compound & space group & method & remark & average volume per atom [A^3/atom] & observed \\
\hline
LaCrCl2F4 & I4/mmm & r2SCAN+rVV10 & - & 22.7 & - \\
ClLi & P6$_3$/mmc, hexagonal & HSE06 hybrid DFT & - & 16.7 & ClLi (Fm-3m): volume = 17.00 Å³/atom (diffraction) \\
ordered Mg$_{0.25}$Cd$_{0.25}$Zn$_{0.5}$Te & P3m1, trigonal & DFT (PBEsol) & - & 30.8 & - \\
FeSiY & P4/nmm, tetragonal & DFT (PBEsol) & - & 17.1 & - \\
PtSe$_4$Y$_5$ & I4/mmm, tetragonal & DFT (PBEsol) & - & 23.3 & - \\
GeNbTi$_2$ & P2$_1$/m, monoclinic & r2SCAN meta-GGA & - & 16.3 & - \\
A15 PdV$_3$ & Pm$\bar{3}$n, cubic & r2SCAN meta-GGA & - & 13.7 & volume = 14.07 Å³/atom (diffraction) \\
ordered Hf$_{0.5}$Zr$_{0.5}$PdGe$_2$ & P4mm, tetragonal & DFT (PBEsol) & - & 16.7 & - \\
O$_4$TiV & I4$_1$md, tetragonal & r2SCAN meta-GGA & - & 10.2 & - \\
Co$_3$Hf$_2$Mn & R$\bar{3}$m, rhombohedral & r2SCAN meta-GGA & doubtful & 14.1 & - \\
ordered CuS$_{0.5}$Te$_{0.5}$ & I$\bar{4}$2d, tetragonal & PET-OMAD-S (machine-learned potential) & - & 20.3 & - \\
CoIr$_3$Ni$_2$Y$_6$Zn$_3$ & Imm2, orthorhombic & DFT (PBEsol) & - & 18.6 & - \\
Hf$_2$Se$_8$TaTi & P2/m, monoclinic & rVV10 & - & 24.3 & - \\
Co$_2$Cu$_9$Sb & P$\bar{3}$m1, trigonal & r2SCAN meta-GGA & not the ground state & 12.5 & - \\
AuCuIn4 & P4/mmm & SevenNet-l3i5 (machine-learned potential) & - & 23.5 & - \\
Cu$_2$Ge & P4/nmm, tetragonal & PET-OMAD-S (machine-learned potential) & - & 13.3 & - \\
ordered Zr$_{2.5}$Ti$_{0.5}$Pd$_5$ & I4mm, tetragonal & r2SCAN meta-GGA & - & 17.2 & - \\
Mo$_3$Nb$_5$ & P4/mmm, tetragonal & DFT (PBEsol) & - & 16.6 & - \\
Cs2MgBr2Cl2 & I4/mmm & revPBE0 & - & 36.1 & - \\
Cu$_2$HfSe$_5$Sr$_2$ & C2/m, monoclinic & PET-OMat-S (machine-learned potential) & - & 23.6 & - \\
In2Al2PSb2As & Cmm2 & r2SCAN meta-GGA & - & 28.0 & - \\
BrClPb & Pnma, orthorhombic & PET-OMAD-S (machine-learned potential) & - & 26.6 & - \\
ordered Ga$_{0.2}$In$_{0.6}$Al$_{0.2}$N & Imm2, orthorhombic & PET-OMAD-S (machine-learned potential) & - & 13.5 & - \\
RbSnCl2I & P21/m & DFT (PBEsol) & - & 35.5 & - \\
PbGe11O16 & C222 & r2SCAN meta-GGA & - & 13.8 & - \\
Ti4PdPt3 & Fmm2 & DFT (PBEsol) & - & 15.1 & - \\
Hf2ZrN4 & Cmcm & PET-OMAD-S (machine-learned potential) & - & 11.7 & - \\
Al$_4$AsGa$_2$P$_5$ & P1, triclinic & DFT (PBEsol) & - & 20.7 & - \\
Al$_2$AsGa$_4$P$_5$ & P1, triclinic & DFT (PBEsol) & - & 20.6 & - \\
CoNb$_2$ & I4/mcm, tetragonal & PET-OMat-S (machine-learned potential) & - & 15.7 & - \\
Co$_2$Ta$_3$V & Fmm2, orthorhombic & r2SCAN meta-GGA & - & 14.6 & - \\
CuLaNiY & Amm2, orthorhombic & DFT (PBEsol) & - & 21.4 & - \\